Computed values

1. calcium ferrate(IV) (Pnma): HISS maximum site-projected spin moment 3.731 Bohr magnetons [observed: ordered moment 3.5 μB (for Fe, the larger of two Fe moments, in a spiral model, at 15 K, by neutron diffraction, on a powder)]
2. SrHfCu4Al2 (P-6m2), neutral Sr monovacancy, 32 atoms/cell: HISS electronic density of states near the Fermi level (within about 0.4 eV) 0.329 states/eV per atom
3. HfFeIrGa (1 1 0) (F-43m), thickness t = 4.3 Å: HSE03 (remark: doubtful: this k-mesh is coarse for a metal) E_vac − EF 4.07 eV
4. Cs2IrFCl5 (I4mm), neutral interstitial F, 36 atoms/cell: r2SCAN maximum host-atom displacement Δr_max 3.138 Å